| Compound | Space group | Case | Functional | Remark | Result | measured |
|---|---|---|---|---|---|---|
| PdHf | P4/nmm | ε_biax = -3% in the (110) plane | r2SCAN meta-GGA | - | DOS within ~0.2 eV of E_F 0.719 states/eV per atom; mean magnitude of the group velocity on the Fermi surface 3.117 10⁵ m/s; energy relative to the unstrained structure 31.62 meV/atom; average in-plane normal stress (+ tensile, − compressive) -9.863 GPa | - |
| Sn2SiGe3Se12 | P1 | - | MACE-MPA-0 (machine-learned potential) | - | formation energy -0.28 eV atom⁻¹ | - |
| SiSn | F4̄3m | ε_biax = +0.75% in the (111) plane | DFT (PBEsol) | doubtful: the gap is so narrow that the bands may be inverted | harmonic mean of the directional hole effective masses 0.074 m₀ | - |
| In2AlN3 | P3m1 | +1.5% uniaxial strain along [0001], other dimensions held | LAK | - | conduction-band effective mass 0.13 m₀ | - |
| SrGa2O4 | Pnma | - | DFT (PBEsol) | - | cell volume per atom 11.0 Å^3/atom | SrGa2O4 (P21/c): volume 14.42 Å³/atom (diffraction) |
| Pt₂Mo | Immm | ε_biax = -1% in the (010) plane | PBEsol+DMFT | - | max. long-lived d moment (PM state) 0.093 μ_B; maximum instantaneous local moment of a d shell 1.782 μ_B; effective mass enhancement 1.079 | - |
| AlPd₈ | I4/mmm | under 1.5 GPa | DFT (PBEsol) | - | DOS within ~0.2 eV of E_F 1.062 states/eV per atom | - |
| CsNiIrCl6 | P312 | - | DFT (PBEsol) | - | bulk modulus B 23 GPa | - |
| triuranium silicide (U₃Si) | I4/mcm | - | r2SCAN+SOC | - | theoretical VBM–CBM gap 0.00 eV | band gap 0 eV (metallic, no gap) |
| Nb3CrN4 | R-3m | - | DFT (PBEsol) | doubtful | DOS within ~0.2 eV of E_F 0.490 states/eV per atom; maximum atom-resolved spin moment 2.118 μ_B | - |
| RuMg₆S₆O₂ | I4/mmm | - | PET-OMat-S (machine-learned potential) | - | single-crystal elastic constant C44 41.01 GPa; Poisson's ratio (Hill) 0.219; polycrystalline longitudinal sound velocity 6.565 km/s; transverse wave speed c_T in a polycrystalline solid 3.937 km/s; θ_D from the mean sound velocity 503.8 K | - |
| Ir₃Re | P6₃/mmc | - | DFT-LDA | doubtful | DOS within ~0.2 eV of E_F 0.781 states/eV per atom | - |
| PbY₄PTe₂ | Imma | - | DFT-LDA | - | cell volume per atom 26.3 Å^3/atom | - |
| MoRh8 | I4/mmm | -3% biaxial strain in the (001) plane | PBEsol+DMFT | - | max. long-lived d moment (PM state) 0.097 μ_B; maximum instantaneous local moment of a d shell 1.771 μ_B; effective mass enhancement 1.188 | - |
| hexagonal Al₄SiC₄ | - | ε_biax = -1% in the (0001) plane | HSE06 hybrid DFT | - | conduction-band effective mass 0.33 m₀ | - |
| CrInCs₂Br₆ | Fm3̄m | - | DFT (PBEsol) | not the ground state | formation energy -1.32 eV atom⁻¹ | - |